DFT results

Tm2MnGe3 [C2/m] / GGA-PBE / formation energy: -0.55 eV/atom
Sb₄Se₃Te₃ [Pmn2₁, no. 31], biaxial ε∥ = -0.5%, (010) plane / PBE+D3(BJ) / longest distance from Sb to its first shell of neighbours: 3.559 Å / strain normal to the (010) plane: 0.501 %
HfGeSi4N8 [I-4] / GGA-PBEsol / mean electron effective mass: 0.52 m_e
MgCdTe₂ [I4̄2d, no. 122] / PBEsol+D3 / volume: 33.4 Å³/atom
HfZrSe₄, two-dimensional crystal / HSE06@PBE / calculated band gap: 1.19 eV
Ni [I4/mmm] / SevenNet-l3i5 (machine-learned potential) / volume: 10.8 Å³/atom; vs experiment: Ni (Fm-3m): volume = 10.94 Å³/atom (293 K, diffraction)
Zr2SnGeO8 [Cmm2] / GGA-PBEsol / density: 5.901 g/cm³ / mean distance to the nearest neighbour: 1.984 Å / lattice constant a: 6.670 Å / lattice constant b: 6.691 Å / lattice constant c: 6.328 Å / mean distance from the Zr site to its 6 nearest neighbours: 2.093 Å
ZrSi2CGe2 [Cm] / PET-OMAD-S (machine-learned potential) / volume: 17.7 Å³/atom
Cu₂TeBr₂ [Pmmm, no. 47] / LDA / volume: 27.3 Å³/atom
In₃AlGa₂P₆ [P31m, no. 157] / GGA-PBEsol / lattice constant a: 6.912 Å / lattice constant c: 6.591 Å / density: 4.242 g/cm³ / mean distance to the nearest neighbour: 2.407 Å / shortest distance from Ga to its first shell of neighbours: 2.359 Å / longest distance from Ga to its first shell of neighbours: 2.415 Å
Cd3ZnTe4 [Cm] / LDA / volume: 31.6 Å³/atom
stannite Cu₂MnSnS₄, biaxial ε∥ = +1.5%, (001) plane / LDA / density of states within about 0.2 eV of the Fermi level: 0.208 states/eV per atom / spin polarisation near the Fermi level: 28.47 % / largest spin moment on one atom: 3.881 μB; vs experiment: unstrained Cu2MnSnS4 (I-42m): ordered moment = 4.28 μB (single crystal, for Mn, 2 K, single-crystal neutron diffraction)
gamma-WO₃, at a pressure of 2 GPa / HSE06@PBE / calculated smallest direct gap: 3.139 eV; vs experiment: WO3 (P21/c) at ambient pressure: smallest direct gap = 3.5 eV (direct optical gap, photoelectrochemical)
Ti₂NbMoS₈ [C2/m, no. 12], biaxial ε∥ = +1%, (100) plane / GGA-PBEsol / volume: 18.3 Å³/atom
Bi₂Sb₂Se₃Te₃ [Cm, no. 8] / PBE+D3(BJ) / volume: 30.3 Å³/atom
Ba₂CaWS₆ [I4/m, no. 87], biaxial ε∥ = -2%, (001) plane / HSE06@PBE / calculated smallest direct gap: 1.228 eV